Computed values

LDA predicts that tetragonal PdBi2 (under uniaxial strain of -3.6% in the [110] direction) has a lowest optical phonon at the zone centre (negative if imaginary) of 34.43 cm⁻¹.
PBE+D3(BJ) predicts that W2Se in P4/nmm has a density of 14.36 g/cm³, a mean distance to the nearest neighbour of 2.659 Å, a lattice constant a of 3.159 Å, a lattice constant c of 10.36 Å and a mean distance from the W site to its first shell of neighbours of 2.892 Å.
r2SCAN predicts that a sheet of GaInSSe (in-plane strain: -0.5%, biaxial) has a computed band gap of 2.19 eV.
RPBE predicts that InCd3 in I4/mmm (at a pressure of 8 GPa) has a computed band gap of 0.00 eV.
PBE gives ordered Sn0.5Ge0.25Si0.25 in C2/m (biaxial ε∥ = +1.5%, (100) plane) a volume of 29.3 Å³ per atom.
PBE gives Ni3PtGeSi3 in Pm (biaxial ε∥ = +4.5%, (010) plane) a density of states within about 0.2 eV of the Fermi level of 0.353 states/eV per atom.
r2SCAN gives AlGa2N2As in P3m1 a computed band gap of 0.00 eV.
revPBE gives IrMoTi2Si4 in Pm (remark: doubtful: the average over energy may be far from the value at the Fermi level itself, and can even change the other way) a density of states within about 0.2 eV of the Fermi level of 0.543 states/eV per atom.
PBE predicts that ditantalum pentoxide (Ta2O5) in Pmmn has a volume of 14.2 Å³ per atom. In experiments on Ta2O5 (Pmmm), the volume is 12.73 Å³/atom (diffraction).
revPBE gives Cr5P4I4 in P3m1 (biaxial ε∥ = +3%, (0001) plane) a magnetic moment of 0.99 μB per atom.
rev-vdW-DF2 gives VCrAs2Cl2 in P-6m2 (+1% strain along [11-20], no Poisson relaxation) (remark: doubtful) a density of states within about 0.4 eV of the Fermi level of 0.564 states/eV per atom, a largest spin moment on one atom of 0.710 μB and an energy relative to the unstrained cell of -3.955 meV/atom.
PW91 predicts that rock salt lithium hydride (biaxial ε∥ = +2%, (001) plane) has a computed band gap of 2.98 eV.
PBE gives Pt4Ru in I4/mmm (biaxial ε∥ = -0.75%, (001) plane) a volume of 15.1 Å³ per atom.
MACE-MPA-0+D3(BJ) (machine-learned potential) gives LuSc2LaO6 in R3 (fixed LaSc2BiO6 cell) (remark: without LO-TO splitting) a highest zone-center phonon of 585 cm⁻¹.
rSCAN predicts that a sheet of InBiSeTe2 (remark: doubtful) has an ionization energy of 5.89 eV.
PBE+U gives Pb2CuTeO6 in I4/m a hole mass (harmonic mean over directions) of 0.718 m_e and a largest spin moment on one atom of 0.716 μB.
PBE predicts that cubic barium metastannate has a volume of 14.7 Å³ per atom. In experiments on it, the volume is 13.87 Å³/atom (diffraction).
MACE-MPA-0 (machine-learned potential) predicts that TiHfO2S2 in Cmmm has a volume of 15.7 Å³ per atom.
rigid-ion Morse (force field) predicts that magnesium metastannate (MgSnO3) in R32 (at a pressure of 5 GPa) has a volume of 11.0 Å³ per atom.
PBEsol gives Hf2InKSe6 in Amm2 a volume of 28.0 Å³ per atom.
LDA gives Ta in Fm-3m a volume of 17.8 Å³ per atom. In the lab, Ta (P-421m) shows a volume of 18.34 Å³/atom (diffraction).
PBEsol predicts that W2Zn3Mg3N8 in Pm (under biaxial strain of +3% in the (001) plane, other dimensions fixed) has a mean distance to the nearest neighbour of 1.962 Å, a shortest distance from Mg to its first shell of neighbours of 2.097 Å and a longest distance from Mg to its first shell of neighbours of 2.177 Å.
PET-OMat-S (machine-learned potential) gives ScYBN3 in Imm2 a volume of 12.0 Å³ per atom.
PBE gives Fe3LaBa2O9 in P-3m1 (at a pressure of 5 GPa) a magnetic moment of 0.66 μB per atom.